Computed values

DFT (PBE) gives 3C-GaP a computed E_gap of 1.59 eV. When it is measured, the band gap is 2.24 eV (p-type).
DFT (PBE) gives Zr3HfSe8 (P-4m2) a computed E_gap of 0.38 eV.
GW (G0W0 from PBE) gives CuLiS (P6_3/mmc) (+3% biaxial strain in the (0001) plane) a computed E_gap of 1.05 eV. In experiments on CuLiS (phase not stated), the optical gap is 2.5 eV (assuming forbidden direct transition, sputtered film, optical transmission and reflection).
rSCAN gives MnCuSb (I-4m2) a computed E_gap of 0.00 eV. Measurements on MnCuSb (F-43m) find a band gap of 0 eV (a metal, no gap).
r2SCAN+D3(BJ) gives AlGaIn2P4 (R3m) a computed E_gap of 1.30 eV. When Al0.25Ga0.25In0.5P (alloy, F-43m) is measured, the band gap is 2.25 eV (disordered alloy, at direct-indirect crossover composition).
DFT (r2SCAN) gives SnSb (Fm-3m) (on the lattice of SnAs) a computed E_gap of 0.00 eV. In the lab, unstrained SnSb (phase not stated) shows a band gap of 0 eV (a metal, no gap).
DFT (PBEsol) gives LiSr4Mg (I422) a computed E_gap of 0.00 eV.
DFT (PBEsol) gives TaAlSr2O6 (P4/mmm) (on the lattice of Sr2ScTaO6) a computed E_gap of 1.26 eV.